Computed values

KNbOBr2Cl2 [C2, monoclinic]; r2SCAN+rVV10; potassium 3p occupation number per atom 6.0; mean energy of the filled potassium 3p states measured from the valence band edge -11.75 eV; niobium 4d occupation number per atom 2.9; mean energy of the filled niobium 4d states measured from the valence band edge -3.23 eV; oxygen 2p occupation number per atom 4.7; mean energy of the filled oxygen 2p states measured from the valence band edge -3.19 eV
Cr5Te2Se6 [C2/m, monoclinic]; r²SCAN; spontaneous magnetization 0.59 T; spin polarization of the density of states at the Fermi level 73 %
Hf3Zn4Al2 [C2/m]; r²SCAN; reflectance trough wavelength 420 nm; reflectivity at the bottom of the spectral dip 43 %
Nd4V5Si4O22 [P-1]; r2SCAN+U; mean atomic volume 11.6 Å³ per atom; vs experiment: Nd4V5Si4O22 (C2/m): volume = 11.53 Å³/atom (293 K, diffraction)
Y2AuIn [P4/mmm, tetragonal]; r²SCAN; calculated Eg 0.00 eV
Ca3Cu2O4Br2 [I4/mmm, tetragonal]; r2SCAN+rVV10; magnetic moment per atom 0.00 μB per atom
Ca2Ni2Al3 [C2/m]; r²SCAN; real part of the dielectric constant at a wavelength of 633 nm -2.7; imaginary part of the dielectric function at 633 nm 14
dinickel phosphide [Fm-3m, cubic]; r²SCAN; NN Ni–P separation 2.25 Å